ScPdCu3Ni in R3m, +1.5% biaxial strain in the (0001) plane by r2SCAN → lattice constant a 4.885 Å, c 11.72 Å, crystal density 8.241 g/cm3, mean nearest-neighbour (NN) spacing 2.544 Å, shortest Sc–X distance (X in the first shell) 2.807 Å, maximum distance from Sc to its first-shell neighbors 2.983 Å
CrFeH in Pmma, -0.75% (100) biaxial strain by optB88-vdW → density of states within about 0.2 eV of the Fermi energy 0.807 states/eV per atom, energy difference ΔE with respect to the unstrained lattice 1.612 meV atom⁻¹, mean biaxial stress (tension positive) -4.304 GPa
Cu<sub>4</sub>FeSi<sub>2</sub>S<sub>7</sub> in C2 by evGW@r2SCAN (remark: not the ground state) → calculated band gap 2.2 eV
In<sub>3</sub>Se<sub>4</sub> in R-3m, [1-100] axis strained uniaxially by -3.6% by LDA → calculated band gap 0.0 eV; vs measured: In3Se4 (phase not stated): optical gap = 0.55 eV (approximate, self-doped n-type)
MgPd<sub>6</sub>In in P4/mmm by AM05 (remark: doubtful: it includes the strain energy of another functional's geometry) → formation energy from the elements -0.4 eV/atom
cubic antiperovskite Ca<sub>3</sub>GeO, under 2 GPa pressure by B3LYP → calculated band gap 1.0 eV; vs measured: Ca3GeO (Imma): optical gap = 0.8 eV (from a Tauc plot for a direct gap, at room temperature, by diffuse reflectance, on a pressed powder)
Ag2BiGaS4 in I-42m by LAK (remark: doubtful: it includes the strain energy of another functional's geometry) → formation energy from the elements -0.5 eV/atom
RbKSc<sub>2</sub>S<sub>4</sub> in P-6m2 by TM → formation energy from the elements -1.9 eV/atom
KYHfTiO<sub>6</sub> in F-43m by vdW-DF → m<sub>h</sub>* (harmonic average over directions) 1.229 m0
Ca<sub>4</sub>NiAu<sub>3</sub> in Pmm2 by PBEsol → formation energy from the elements -0.6 eV/atom
PtFe<sub>5</sub> in C2/m, FM state by r2SCAN → volume per atom 13 Å³/atom
Ti2Mo2Ru in I4/mmm, +2.4% uniaxial strain along [100] by HSE06 → density of states within about 0.2 eV of the Fermi energy 0.376 states/eV per atom
Mn<sub>5</sub>Pt<sub>4</sub>Au in P4/mmm, FM state by LDA (remark: doubtful: it includes the strain energy of another functional's geometry) → formation energy from the elements 0.0 eV/atom
Ba2TlPCl2 in P-6m2, +4.5% biaxial strain in the (0001) plane, other dimensions held by r2SCAN → calculated band gap 0.6 eV
GeCl<sub>3</sub> in R-3 by mTASK (remark: doubtful) → m<sub>h</sub>* (harmonic average over directions) 2.738 m0
C5H5NO3S in P21/c, at 6 GPa by HSE06+D3 → calculated E<sub>g</sub>^dir 4.162 eV, m<sub>h</sub>* (harmonic average over directions) 2.415 m0
Si5CSn4 in R3m, -1% biaxial strain in the (11-20) plane by LDA → density of states within about 0.2 eV of the Fermi energy 0.078 states/eV per atom
Cu<sub>2</sub>HgSiTe<sub>4</sub> in Pmn2<sub>1</sub> by B1WC → calculated E<sub>g</sub>^dir 0.967 eV
NSe in P21/c by r2SCAN+D3(BJ) → average electron effective mass 0.66 m0
Cd<sub>3</sub>AsCl<sub>3</sub> in Pm by DD-RSH-CAM → calculated E<sub>g</sub>^dir 2.434 eV
Fe<sub>2</sub>PdNi<sub>9</sub> in P4/mmm by EAM (force field) → softest optical mode frequency at q = 0 (negative if unstable) 100.2 cm^-1
zinc hexafluorotitanate in Fm-3m by r2SCAN → formation energy from the elements -3.3 eV/atom
Co<sub>5</sub>CuAl<sub>4</sub> in P4/mmm by PBEsol → volume per atom 11 Å³/atom
calcium hexafluorosilicate in R-3 by r2SCAN (remark: doubtful: it relaxed to a cell whose proportions differ from the given one's by over 8%) → average electron effective mass 0.58 m0